farringtonite (Mg3(PO4)2) was studied in rVV10, where its lattice constant a equals 5.128 Å, its b-axis lattice constant equals 8.283 Å, its lattice parameter c equals 8.905 Å and its lattice angle β equals 121.08 degrees. When it is measured, a = 5.079 Å (298 K, powder XRD, on the paper's own axes).
Within PBE, marcasite-type FeSe2 [Pnnm] is found to have a total magnetic moment per atom of 0.00 μ_B/atom.